Computed values

Task: estimate the DFT-PBEsol result for delta′-NbN (P6_3/mmc, no. 194) (+1% (0001) biaxial strain).
Answer: density of states within about 0.2 eV of the Fermi level 0.217 states/eV per atom, mean Fermi velocity 4.763 10⁵ m/s, Drude plasma energy (mean over directions) 3.602 eV, Drude plasma energy (in the basal plane) 3.356 eV, Drude plasma energy (along c) 4.049 eV and resistivity times mean free path, ρλ (mean over directions) 19.54 10⁻¹⁶ Ω m²
In the lab, NbN (Fm-3m) shows a plasma energy of 7.17 eV (film, 295 K, Drude-Lorentz fit to published optical spectra), a plasma energy of 10.6 eV (film, ellipsometry) and a plasma energy of 8.89 eV (film, Drude-Lorentz fit to a published dielectric function).

Task: estimate the DFT-PBEsol result for YB2 (P6/mmm, no. 191) (in the unit cell of ScB2).
Answer: density of states within about 0.2 eV of the Fermi level 0.407 states/eV per atom, mean Fermi velocity 5.401 10⁵ m/s, Drude plasma energy (mean over directions) 5.982 eV, Drude plasma energy (in the basal plane) 6.188 eV, Drude plasma energy (along c) 5.549 eV and resistivity times mean free path, ρλ (mean over directions) 8.300 10⁻¹⁶ Ω m²

Q: What does DFT-r2SCAN give for Cu2Al3 (P-3m1, no. 164)?
A: The density of states within about 0.2 eV of the Fermi level is 0.207 states/eV per atom.

Q: What does DFT-PBEsol give for VWSi (F-43m, no. 216)?
A: The density of states within about 0.2 eV of the Fermi level is 0.858 states/eV per atom, the mean Fermi velocity is 3.025 10⁵ m/s, the spin polarisation near the Fermi level is -3.40 %, the shear modulus (Hill average) is 8.36 GPa, the Young's modulus (Hill average) is 24.67 GPa and the elastic constant C11 is 167.5 GPa.